- Y4CNS2 in P2/m: DFT (PBEsol) (remark: without LO-TO splitting) maximum zone-center phonon frequency (no LO-TO splitting) 483 cm-1
- tetragonal PdIn₂ in I4/mcm: SevenNet-l3i5 (machine-learned potential) (remark: without LO-TO splitting) maximum zone-center phonon frequency (no LO-TO splitting) 166 cm-1
- niggliite (PtSn): DFT (PBEsol) (remark: without LO-TO splitting) maximum zone-center phonon frequency (no LO-TO splitting) 191 cm-1
- beta-lead(IV) oxide, (110) in-plane biaxial strain of +1.5%, no out-of-plane cell relaxation: SG4 (remark: without LO-TO splitting) maximum zone-center phonon frequency (no LO-TO splitting) 583 cm-1 [expt.: unstrained PbO2 (P42/mnm): highest zone-centre phonon 653 cm⁻¹ (Raman)]
- trigonal ordered Sr₀.₅Ca₀.₅AuGa in P3̄m1: MACE-MPA-0 (machine-learned potential) (remark: without LO-TO splitting) maximum zone-center phonon frequency (no LO-TO splitting) 171 cm-1
- C54 TiSi2 in Fddd, -2.4% uniaxial strain along [100]: HSEsol (remark: without LO-TO splitting) maximum zone-center phonon frequency (no LO-TO splitting) 457 cm-1
- tetragonal TiMoN in P4/nmm: r2SCAN meta-GGA (remark: without LO-TO splitting) maximum zone-center phonon frequency (no LO-TO splitting) 619 cm-1
- monoclinic ordered GeS₀.₅Te₀.₅ in Cm, -0.5% biaxial strain parallel to (001): DFT (PBEsol) (remark: without LO-TO splitting) maximum zone-center phonon frequency (no LO-TO splitting) 206 cm-1
- hexagonal MoNiAl in P6̄m2: HSE06 hybrid DFT (remark: doubtful; without LO-TO splitting) maximum zone-center phonon frequency (no LO-TO splitting) 371 cm-1
- orthorhombic Zr₃SiSe in Cmcm: MACE-MPA-0 (machine-learned potential) (remark: without LO-TO splitting) maximum zone-center phonon frequency (no LO-TO splitting) 327 cm-1
- tetragonal AuCuSc₂Te₄ in I4̄2m, in the AuCuIn₂Te₄ lattice: PET-OMAD-S+D3(BJ) (machine-learned potential) (remark: without LO-TO splitting) maximum zone-center phonon frequency (no LO-TO splitting) 250 cm-1
- Rb4AuI3 in Cmmm, at 6 GPa: DFT (PBEsol) (remark: without LO-TO splitting) maximum zone-center phonon frequency (no LO-TO splitting) 154 cm-1
- orthorhombic Mg₂CdTe₃ in Cmc2₁: r2SCAN meta-GGA (remark: without LO-TO splitting) maximum zone-center phonon frequency (no LO-TO splitting) 257 cm-1
- tetragonal HfV₂WO₁₀ in P4: DFT (PBEsol) (remark: without LO-TO splitting) maximum zone-center phonon frequency (no LO-TO splitting) 982 cm-1
- SrPd2Ga3 in P6/mmm: DFT (PBEsol) (remark: without LO-TO splitting) maximum zone-center phonon frequency (no LO-TO splitting) 231 cm-1
- trigonal KLaSe₂ in P3̄m1: PET-OMAD-S (machine-learned potential) (remark: without LO-TO splitting) maximum zone-center phonon frequency (no LO-TO splitting) 157 cm-1
- Mg2InAl3O8 in R-3m: DFT (PBEsol) (remark: without LO-TO splitting) maximum zone-center phonon frequency (no LO-TO splitting) 688 cm-1
- tetragonal RhPt₂Sn in P4/mmm: HSEsol (remark: without LO-TO splitting) maximum zone-center phonon frequency (no LO-TO splitting) 218 cm-1
- Cs3Li2I5 in Imm2: DFT (PBEsol) (remark: without LO-TO splitting) maximum zone-center phonon frequency (no LO-TO splitting) 316 cm-1
- triclinic Sn₃As₂SeS₅ in P1, (010) in-plane biaxial strain of +1%, no out-of-plane cell relaxation: DFT (PBEsol) (remark: without LO-TO splitting) maximum zone-center phonon frequency (no LO-TO splitting) 343 cm-1
- Pt2Si in I4/mmm, +1.2% biaxial strain in the (100) plane: HSE12 (remark: without LO-TO splitting) maximum zone-center phonon frequency (no LO-TO splitting) 327 cm-1
- AlB2-type chromium diboride: HISS (remark: without LO-TO splitting) maximum zone-center phonon frequency (no LO-TO splitting) 946 cm-1
- fluorite-type strontium chloride in Fm3̄m, ε_[110] = -2.4%, uniaxial: PBEsol+D3(BJ) (remark: without LO-TO splitting) maximum zone-center phonon frequency (no LO-TO splitting) 196 cm-1
- Ti2V3Pd in R-3m, on the lattice of Ti2V3Ni: HSE06 hybrid DFT (remark: without LO-TO splitting) maximum zone-center phonon frequency (no LO-TO splitting) 422 cm-1